diaspore (AlO(OH)) (Pnma, No. 62)
functional: vdW-DF-cx
isotropic shear modulus: 119 GPa
isotropic Young's modulus: 284 GPa
isotropic Poisson's ratio: 0.197
elastic constant C11: 340 GPa
elastic constant C12: 89.3 GPa
elastic constant C13: 80.3 GPa
expt.: shear modulus = 117.2 GPa (by Brillouin spectroscopy, on a single crystal)

orthopyroxene-type MnGeO$_{3}$
functional: r²SCAN0
Debye temperature: 462 K
expt.: Debye temperature = 230 K (orthopyroxene (enstatite type), calorimetric, from heat capacity between 15.6 and 29 K)

FeCr$_{2}$O$_{4}$ (Fd-3m, No. 227)
functional: r²SCAN0
volume: 10.4 Å³/atom
expt.: volume = 10.50 Å³/atom (diffraction)

RbSc(SeO3)2 (P63mc)
functional: DFT-HSE06
lattice constant a: 5.610 Å
lattice constant c: 12.692 Å
expt.: a = 5.593, c = 12.233 Å (298 K, diffraction)

orthorhombic ZnSb (Pbca)
functional: r²SCANh
Debye temperature: 274 K
expt.: Debye temperature = 248 K (orthorhombic ZnSb, single crystal, calorimetric, heat capacity)

huebnerite manganese tungstate
functional: revPBE
spin moment of Mn: 4.04 μB
expt.: ordered moment = 4.6 μB (for Mn, at a low temperature, by neutron powder diffraction, on a polycrystal)

chalcocyanite (CuSO$_{4}$)
functional: DFT-PBEsol
spin moment of Cu: 0.56 μB
expt.: ordered moment = 0.8 μB (CuSO4 type, for Cu, neutron diffraction)

diamond (C)
functional: DFT-PBE
electronic permittivity: 5.85
expt.: electronic permittivity = 5.7 (diamond, square of refractive index)

n = 2 Ruddlesden–Popper Sr$_{3}$Ti$_{2}$O$_{7}$, structure relaxed at the r²SCAN level
functional: DD-r²SCANH with spin-orbit coupling
computed band gap: 4.08 eV
expt.: band gap = 3.44 eV (powder, 295 K, diffuse reflectance)

Lu (P63/mmc)
functional: r²SCANh
Debye temperature: 214 K
expt.: Debye temperature = 166 K (approximate value)

β-FeSO$_{4}$
functional: vdW-DF3-opt2
spin moment of Fe: 3.30 μB
expt.: FeSO4 (orthorhombic, Cmcm): ordered moment = 4.1 μB (for Fe, 4.2 K)

Ti2GaN (P63/mmc)
functional: BLYP
elastic constant C33: 249 GPa
elastic constant C44: 102 GPa
elastic constant C66: 95.7 GPa

Pt2B (P63/mmc)
functional: revPBE+D3
volume: 12.4 Å³/atom

LiMgVO$_{4}$ (Cmcm, No. 63)
functional: RPBE
electronic permittivity: 3.49

Th3P4-type Nd$_{3}$Te$_{4}$
functional: revTPSS
remark: 4f moments left out
net moment: 0.00 μB/atom

IrSe$_{2}$ (Pnma, No. 62)
functional: HSE06, corrected for spin-orbit coupling
computed least direct gap: 1.12 eV